Simulation summary

In the lab, YNiSi3 (Amm2) shows a volume of 16.59 Å³/atom (diffraction). YNiSi3 (Cmcm) was studied in r²SCAN, where its atomic volume equals 16.2 A^3/atom.

F6 Na1 Ta1 (Fm-3m, no. 225) was studied in r²SCAN0, where its total magnetic moment per atom equals 0.00 μ_B/atom.

K2 Ni1 O3 (Cmcm, no. 63) was studied in r²SCAN+rVV10, where its total magnetic moment per atom equals 0.00 μ_B/atom.

Fe2 Ni3 Pt3 (R-3m, no. 166) was studied in r²SCAN, where its atomic volume equals 13.1 A^3/atom.

Within r²SCAN, K2 Mo1 O4 (Fd-3m, no. 227) is found to have a decomposition energy (negative if stable) of 40 meV/atom.

Within HSE06, Cl1 Li4 N1 (R-3m, no. 166) is found to have an atomic volume of 12.4 A^3/atom.

Fe2 H6 N2 S3 (Cm, no. 8) was studied in r²SCAN, where its heat of formation equals -0.41 eV atom⁻¹.

Within DD-r²SCANH with spin-orbit coupling, Pb3TeO6 (C2/m) is found to have a theoretical energy gap of 3.58 eV.

Within r²SCAN, Ti5Al2B4 (Immm) is found to have a heat of formation of -0.77 eV atom⁻¹.

Within r²SCAN, Ni3 Pt1 Th4 (Pmc21, no. 26) is found to have a heat of formation of -0.61 eV atom⁻¹.

Within r²SCAN, NaCu(SO4)F (C2/c) is found to have a largest atomic magnetic moment of 0.72 Bohr magnetons, a saturation magnetization of 0.00 T and a magnetic energy difference ΔE = E_other − E_FM (lowest-energy other order) of -25 meV per magnetic atom.

Nb3 Si1 Te6 (Pc, no. 7) was studied in r²SCAN+rVV10, where its heat of formation equals -0.56 eV atom⁻¹.

Within HSE06, CdCN2 (R3m) is found to have a theoretical E_g^dir of 3.22 eV.

Within r²SCAN+U, Mn2 Na3 O5 (P-1, no. 2) is found to have a mass density of 4.02 g/cm^3 and a decomposition energy (negative if stable) of 31 meV/atom.

Within r²SCAN, Mn2 Os1 (Pnma, no. 62) is found to have an energy gain of the most stable altermagnetic configuration over the lowest non-altermagnetic one of 12.5 meV per magnetic atom, a mean altermagnetic band splitting of 0.049 eV, a largest altermagnetic splitting between spin-up and spin-down bands of 0.41 eV and a spin polarisation of the current along its most favourable direction of 10 %.

Within r²SCAN, Cr1 Fe1 O3 (R-3, no. 148) is found to have a heat of formation of -2.04 eV atom⁻¹.

Within r²SCAN, Lu1 N2 Np1 (P4/nmm, no. 129) is found to have a bulk modulus K of 175 GPa.

NiInF6 (P2/c) was studied in r²SCAN+U, where its mass density equals 4.81 g/cm^3 and its decomposition energy (negative if stable) equals 45 meV/atom.

Within PBE, Ti2Sn (P63/mmc) is found to have a heat of formation of -0.33 eV atom⁻¹.

Cu1 Mn1 O3 (P-1, no. 2) was studied in r²SCAN+rVV10, where its largest atomic magnetic moment equals 2.42 Bohr magnetons, its saturation magnetization equals 0.49 T and its magnetic energy difference ΔE = E_other − E_FM (lowest-energy other order) equals 15.7 meV per magnetic atom.

Within r²SCAN, Cr1 Cu2 O5 (I41/a, no. 88) is found to have an atomic volume of 11.4 A^3/atom.

Ba2 Mn1 Na5 Si2 (Amm2, no. 38) was studied in r²SCAN, where its atomic volume equals 34.0 A^3/atom.

Within r²SCAN with independent particles and HSE06's gap, at long wavelengths, LuInN2 (R-3m) (gap: HSE06, wavelength: 589, thickness: 500) is found to have a zero-frequency IPA refractive index n(0) of 2.66 and a zero-frequency birefringence at the independent-particle level of 0.082.

Within r²SCAN+U, VWO5 (P4/n) is found to have an atomic volume of 13.7 A^3/atom.

Co3 N1 Rh1 (Pm-3m, no. 221) was studied in PBE, where its largest atomic magnetic moment equals 1.58 Bohr magnetons, its saturation magnetization equals 1.29 T, its unsigned degree of spin polarisation at E_F equals 70 % and its magnetic energy difference ΔE = E_other − E_FM (lowest-energy other order) equals 79 meV per magnetic atom.

Within r²SCAN, perovskite CaFeO3 (Pnma, no. 62) is found to have a mass density of 4.53 g/cm^3, a cohesive energy of 5.33 eV atom⁻¹ and a DOS at the Fermi level of 0.059 per eV per atom.

Within PBE, Al2 Ba1 (Imma, no. 74) is found to have a mass density of 3.89 g/cm^3, a decomposition energy (negative if stable) of 4 meV/atom, a cohesive energy of 3.17 eV atom⁻¹ and a DOS at the Fermi level of 0.14 per eV per atom.

Within r²SCAN+U, LuMgV2O6 (Pc) is found to have a largest atomic magnetic moment of 1.38 Bohr magnetons, a saturation magnetization of 0.00 T and a magnetic energy difference ΔE = E_other − E_FM (lowest-energy other order) of -8 meV per magnetic atom.

Within r²SCAN+U+rVV10, Fe1 Mn1 O4 Sr2 (I-42m, no. 121) is found to have a theoretical E_g^dir of 1.35 eV.

Ni3 O4 Rb2 (Fddd, no. 70) was studied in r²SCAN+rVV10, where its total magnetic moment per atom equals 0.00 μ_B/atom.

AgCrTiSe4 (Ima2) was studied in r²SCAN, where its total magnetic moment per atom equals 0.00 μ_B/atom.

In experiments on GeS (Pnma), the electronic permittivity is 14.8 (along c). Within r²SCAN, orthorhombic GeS (Pnma, no. 62) is found to have a high-frequency dielectric constant ε_∞ (r2SCAN) of 9.36.